DFT results

formula; space group; case; experimental value; functional; calculated Eg [eV]
trigonal Al3BN4; P3m1; pressure: 2 GPa; -; HSE06@PBE; 5.97
hexagonal Cr2SbTe; P-6m2; -2.4% (0001) biaxial strain; -; PBEsol; 0.00
NbMoGe2Si2; Pm; -0.75% biaxial strain in the (001) plane; -; PBE; 0.00
orthorhombic Ge4Si; Imma; -1.5% (010) biaxial strain; unstrained Ge0.8Si0.2 (diamond, random alloy, Fd-3m): band gap 0.85 eV (300 K); PBE; 0.18
rhombohedral Cd2TiSnO6; R3; +1.6% (0001) biaxial strain; -; PBE+rVV10L; 2.07
orthorhombic Cu12Sn2SiGe; Fmm2; -2% (010) biaxial strain; -; PBE; 0.00
SnBiInTe4; -; freestanding sheet, biaxially strained in plane by +1.5%; -; HSE06@PBE; 0.67
Tl3AsSe3; R3m; -; band gap 1.3 eV; GW (G0W0@PBE); 1.23
cubic Ba2ZrTiO6; Fm-3m; -; Ba2ZrTiO6 (alloy, Pm-3m): band gap 3.3 eV (diffuse reflectance); HSE06; 3.86
monoclinic BaO6BrCl; Cc; -; -; HSE06@PBE; 5.75
Pb2TeS; R-3m; -1% uniaxial strain along [11-20]; -; PBE; 0.47
M'-type yttrium tantalate; -; -; optical gap 5.1 eV (at an unstated temperature, from absorption and luminescence, on a powder); PBE; 4.09
SrSe; Fm-3m; on the lattice of CaSe; unstrained SrSe (phase not stated): band gap 3.81 eV (2 K, indirect, X-Γ); PBE0@PBE; 3.30
chalcopyrite CuInSe2; I-42d; +2.4% uniaxial strain along [110]; unstrained CuInSe2 (chalcopyrite, I-42d): band gap 1.02 eV (approximate); PBE+D4; 0.00
tetragonal La2FeAlO6; P4/mmm; pressure: 6 GPa; -; TPSS; 0.00
calcite-type aluminum orthoborate; -; -; -; HSEsol; 7.81
rhombohedral Pb5SSe4; R3m; -; -; PBEsol; 0.54
rhombohedral CdZnO2; R-3m; -; -; r2SCAN; 0.58
tetragonal NaAgSe; P4/nmm; -0.75% (001) biaxial strain; -; HSE06; 1.09
Al2BN3; -; freestanding sheet, biaxially strained in plane by -1%; -; HSE06@PBE; 4.43
monoclinic Ga2Al2SnO8; C2/m; -; -; r2SCAN; 3.72
hexagonal MoReS2Se2; P-6m2; +1.6% (0001) biaxial strain; -; r2SCAN; 0.00
cubic Y3ScAu4; Im-3m; -; -; r²SCAN+SOC; 0.00
Cr3B4; Immm; -1% biaxial strain in the (001) plane; unstrained Cr3B4 (Immm): band gap 0 eV (metallic, no gap); r²SCAN+rVV10; 0.00
cubic strontium titanate; -; -; band gap 3.25 eV (perovskite, indirect); LDA; 1.82
orthorhombic Al3GaSb2As2; Fmm2; -; -; PBE; 0.49
trigonal GaAlNP; P3m1; +2% axial strain in the [0001] direction; -; B3LYP; 0.00
trigonal MgCdZnO3; P-3m1; -1% (11-20) biaxial strain; -; HSE06; 2.63
In3AlB2N6; Cm; at 5 GPa; -; PBE0@PBE; 2.47
trigonal In2GaAs3; P3m1; +4.5% (0001) biaxial strain; -; PBE; 0.00
monoclinic In3Ga2AlAs6; C2; -; -; HSEsol; 0.87
tetragonal YPt2CdP; P4/nmm; in the YPt2InP lattice; -; PBE; 0.00